DFT results

Task: estimate the r2SCAN0 result for Ge2SeTe (Cm) ((001) plane strained biaxially by +3%, remaining dimensions unchanged).
Answer: calculated lowest direct band-gap energy E_dir 1.810 eV

Q: What does DFT (r2SCAN) give for UFeS3 (Cmcm) (remark: doubtful: it relaxed to a cell whose proportions differ from the given one's by over 8%)?
A: The ΔEf is -1.30 eV per atom.

Q: What does GFN1-xTB (tight binding) give for titania(B) ([001], [010] shear strain component = +4.5%)?
A: The energy difference ΔE with respect to the unstrained lattice is 4.711 meV/atom and the shear stress is 3.178 GPa.

Task: estimate the DFT (PBEsol) result for LaCu3O4 (Pm-3n).
Answer: Poisson's ratio (Hill) 0.353, aggregate compressional wave velocity VP 5.842 km/s, transverse acoustic velocity vT in polycrystalline form 2.781 km/s and Debye temperature ΘD from the average sound velocity 411.4 K

Experimentally, unstrained Ni3Sn4 (C2/m) has a band gap of 0 eV (metallic, no gap).
Q: What does HSEsol give for Ni3Sn4 (C2/m) (uniaxial strain ∥ [100]: -1.2%)?
A: The calculated E_gap is 0.00 eV.

Task: estimate the rev-vdW-DF2 result for Hf2TiS4Se2 (P3m1).
Answer: ΔEf -1.49 eV per atom

Task: estimate the hybrid DFT (HSE06) result for MgAl2TiO6 (P-3m1) (at the lattice parameters of MgAl2ZrO6).
Answer: calculated E_gap 1.43 eV

Q: What does DFT (PBEsol) give for Cu2AlGaSSe3 (P1)?
A: The average volume per atom is 20.6 Å3/atom.

Task: estimate the DFT (PBEsol) result for Pb2Sn2MgSe5 (R3m).
Answer: average volume per atom 26.0 Å3/atom

Q: What does r2SCAN+D3(BJ) give for C10H10Cl2ZnN6O2 (P-1) (at the lattice parameters of C10H10Cl2HgN6O2) (remark: doubtful)?
A: The CBM effective mass is 5.69 mₑ.

Task: estimate the DFT (r2SCAN) result for Mo3Ni2AgAl15 (Cm).
Answer: near-Fermi-level density of states (DOS, window half-width ≈ 0.4 eV) 0.460 states/eV per atom

When unstrained NaTaF6 (Fm-3m) is measured, a = 8.28 Å (powder X-ray diffraction).
Task: estimate the hybrid DFT (HSE06) result for sodium hexafluorotantalate (Fm-3m) (+3% isotropic strain within the (111) plane).
Answer: length of lattice vector a 8.472 angstrom, D_calc 3.484 g/cm³, mean distance to the closest neighbouring atom 1.960 angstrom, shortest Ta nearest-neighbour distance 1.907 angstrom, longest Ta bond length in the first coordination shell 1.907 angstrom and lattice strain Δd/d0 of the (111) planes -4.037 %

Q: What does DFT (PBEsol) give for Ga4TeSe5 (C2) (at the lattice parameters of Sc4TeSe5)?
A: The power reflection coefficient at 589 nm is 51.10 %, the refractive index at 589 nm is 4.091, the extinction coefficient k at 589 nm is 2.747, the refractive index at 193 nm is 1.303 and the extinction coefficient k at 193 nm is 2.178.

In the lab, In3Al2P5 (alloy, P63mc) shows a band gap of 2.23 eV (nanostructure, 300 K, photoluminescence).
Q: What does hybrid DFT (HSE06) give for In3Al2P5 (R3m)?
A: The calculated E_gap is 2.10 eV.

Task: estimate the DFT (PBEsol) result for SnHg3S4 (Fmm2).
Answer: length of lattice vector a 8.515 angstrom, cell parameter along the b axis 8.515 angstrom, unit-cell parameter c 12.00 angstrom, D_calc 6.481 g/cm³ and mean distance to the closest neighbouring atom 2.582 angstrom

As measured, MnS (F-43m) has a volume of 21.95 Å³/atom (diffraction).
Task: estimate the SCAN result for manganese(II) sulfide (I-4m2).
Answer: average volume per atom 21.0 Å3/atom

Task: estimate the SOGGA result for Pt5Cu2Al7 (Cmmm) (-1.6% biaxial strain in the (001) plane).
Answer: calculated E_gap 0.00 eV

Q: What does DFT (PBEsol) give for CoPdB2 (P21/c) (uniaxial strain ∥ [010]: -1%)?
A: The longest B bond length in the first coordination shell is 1.829 angstrom and the mean lateral strain ε_lat is 0.429 %.

Task: estimate the DFT (PBEsol) result for cubic perovskite cesium lead trichloride.
Answer: mh* (harmonic average over directions) 0.177 mₑ

Task: estimate the hybrid DFT (HSE06) result for TiZr6Bi (R-3).
Answer: calculated E_gap 0.00 eV

Q: What does SevenNet-l3i5+D3(BJ) (machine-learned potential) give for Zr2TiS4Se2 (P3m1) (uniaxial strain ∥ [11-20]: +1%)?
A: The energy difference ΔE with respect to the unstrained lattice is 0.665 meV/atom and the uniaxial tensile stress (negative in compression) is 0.980 GPa.

Q: What does DFT (PBEsol) give for Mg4HgSe5 (R-3m)?
A: The average volume per atom is 20.9 Å3/atom.

Task: estimate the DFT (r2SCAN) result for Ba2AgPd3Zn4 (C222).
Answer: length of lattice vector a 6.465 angstrom, cell parameter along the b axis 10.22 angstrom, unit-cell parameter c 6.503 angstrom, D_calc 7.447 g/cm³ and mean distance to the closest neighbouring atom 2.734 angstrom

Task: estimate the sX-LDA result for C23H11F5O2S2 (P-1) (at 0.5 GPa).
Answer: calculated lowest direct band-gap energy E_dir 1.781 eV